First-principles data

RbV4O8 [I4/m] was studied in r2SCAN, where its cell volume per atom equals 11.3 A^3/atom.

Within r2SCAN, cubic Laves phase LaAl2 [Fd-3m] is found to have a cell volume per atom of 22.4 A^3/atom.

Within r2SCAN+U, Mg3NiO4 [I4/mmm] is found to have a cell volume per atom of 9.3 A^3/atom.

HfGeO4 [I4_1/amd] was studied in r2SCAN, where its cell volume per atom equals 11.6 A^3/atom. In experiments on HfGeO4 (I41/a), the volume is 10.34 Å³/atom (diffraction).

K2AuBi [Cmcm] was studied in r2SCAN+rVV10, where its cell volume per atom equals 34.2 A^3/atom.

RhIr5 [Cmmm] was studied in r2SCAN, where its cell volume per atom equals 14.1 A^3/atom.

Within HSE06, SnMo2O8 [P2/c] is found to have a cell volume per atom of 12.3 A^3/atom.

NiCu2Zn [P4/mmm] was studied in OFR2, where its cell volume per atom equals 11.3 A^3/atom. As measured, NiCu2Zn (P4/mmm) has a volume of 12.01 Å³/atom (diffraction).

ZnSnBi2 [I-42d] was studied in r2SCAN+rVV10, where its cell volume per atom equals 34.1 A^3/atom.

Y15GaGe16O56 [Cm] was studied in r2SCAN, where its cell volume per atom equals 11.0 A^3/atom.

Ag2HgSiSe3S [P1] was studied in r2SCAN, where its cell volume per atom equals 24.6 A^3/atom.

Zn4Te2SeS [I-42m] was studied in HSE06+D3, where its cell volume per atom equals 23.9 A^3/atom.

Within r2SCAN, Ca4P2O [I4/mmm] (no spin) is found to have a cell volume per atom of 21.6 A^3/atom.

La3PBr3 [I4_132] was studied in r2SCAN, where its cell volume per atom equals 31.5 A^3/atom.

Within r2SCAN, Ti5SiSb2 [I4/mcm] is found to have a cell volume per atom of 17.3 A^3/atom.

BaAg3Sb2 [C2/m] was studied in r2SCAN+rVV10, where its cell volume per atom equals 25.6 A^3/atom.